First-principles data

Q: What does hybrid DFT (HSE06) give for Re3Te2Cl5 (space group I-4)?
A: The theoretical band gap is 2.21 eV.

Task: estimate the r2SCAN linear response, mean field result for Cu₃LiO₄ (space group Cmmm).
Answer: mean-field Néel temperature by linear response 414 K

Task: estimate the r2SCAN+rVV10 result for F₅NSi₂ (space group P2₁).
Answer: density 2.55 g/cm³, energy above competing phases 2 meV/atom and cohesive energy 5.31 eV/atom

Q: What does r2SCAN+U give for CsF₄V (space group P4/mmm)?
A: The theoretical least direct gap is 1.89 eV.

Q: What does DFT (r2SCAN) give for AgCsTe (space group Cmcm)?
A: The density is 4.74 g/cm³, the energy above competing phases is 28 meV/atom and the cohesive energy is 2.67 eV/atom.

Task: estimate the DFT (r2SCAN) result for Be₂C₃Zr₃ (space group R3m).
Answer: net magnetic moment 0.00 μB/atom

Task: estimate the hybrid DFT (HSE06) result for TeTl (space group I4/mcm).
Answer: theoretical band gap 0.25 eV

When Fe3Si (Fm-3m) is measured, the ordered moment is 1.2 μB (for Fe) and the saturation magnetisation is 1.24 T.
Task: estimate the DFT (PBE) result for Fe₃Si (space group Pm3̄m).
Answer: largest atomic moment 2.13 μB, magnetisation 1.59 T, size of the spin polarisation at Fermi level 71 % and lead of parallel spins over the best other order 32 meV per magnetic atom

Task: estimate the hybrid DFT (HSE06) result for SrBe2P2 (space group I4/mmm).
Answer: theoretical band gap 1.32 eV

Q: What does hybrid DFT (HSE06) give for CsORb (space group Pnma)?
A: The theoretical least direct gap is 3.46 eV.

Q: What does r2SCAN+U give for CrGeO₄ (space group Pmn2₁) (remark: the magnetic order is undecided)?
A: The largest atomic moment is 1.93 μB, the magnetisation is 0.41 T, the size of the spin polarisation at Fermi level is 100 % and the lead of parallel spins over the best other order is 0.0 meV per magnetic atom.

Q: What does DFT (PBE) give for Be₂Cu₇Si₇Y₄ (space group P4mm)?
A: The net magnetic moment is 0.00 μB/atom.

Task: estimate the hybrid DFT (HSE06) result for La2ZnO4 (space group Cmce).
Answer: theoretical least direct gap 3.28 eV

Q: What does r2SCAN+rVV10 give for CsF₆Re (space group P1̄)?
A: The theoretical band gap is 0.44 eV.

Task: estimate the r2SCAN+U result for Cl₆LiNaV₂ (space group P312).
Answer: theoretical least direct gap 3.26 eV

Q: What does DFT (r2SCAN) give for BiO₄Tl₅ (space group P1) (without spin polarization)?
A: The theoretical band gap is 1.21 eV.

Q: What does r2SCAN linear response give for CoMnSi (space group P6̄2m) (transition: Curie)?
A: The Curie-Weiss temperature by linear response is 1216 K and the magnon bandwidth by linear response is 822 meV.

Q: What does r2SCAN+U give for Fe₂Ni₃O₈Ti (space group P4₃32)?
A: The density is 5.29 g/cm³ and the energy above competing phases is 5 meV/atom.

Q: What does r2SCAN+D4 give for (H3PO)(PI3) (space group P1)?
A: The formation energy is -0.33 eV/atom.

Task: estimate the r2SCAN+rVV10 result for Ag₃Au₂InSe₄ (space group P2₁).
Answer: volume 23.3 Å³/atom

Experimentally, GeNa2O3 (Cmc21) has a volume of 13.83 Å³/atom (diffraction).
Task: estimate the DFT (r2SCAN) result for GeNa₂O₃ (space group Cmc2₁).
Answer: volume 13.7 Å³/atom

Task: estimate the r2SCAN+rVV10 result for BiCaNa (space group P4/nmm).
Answer: formation energy -0.83 eV/atom

Experimentally, YH3 (hexagonal close-packed) has a density of 3.946 g/cm³ (X-ray density).
Task: estimate the DFT (PBE) result for YH3 (space group Fm-3m).
Answer: density 4.44 g/cm³, cohesive energy 3.29 eV/atom and states at Fermi level 0.09 per eV per atom

Task: estimate the DFT (r2SCAN) result for HgLa₃Li₃Tl₂ (space group P6̄2m).
Answer: net magnetic moment 0.18 μB/atom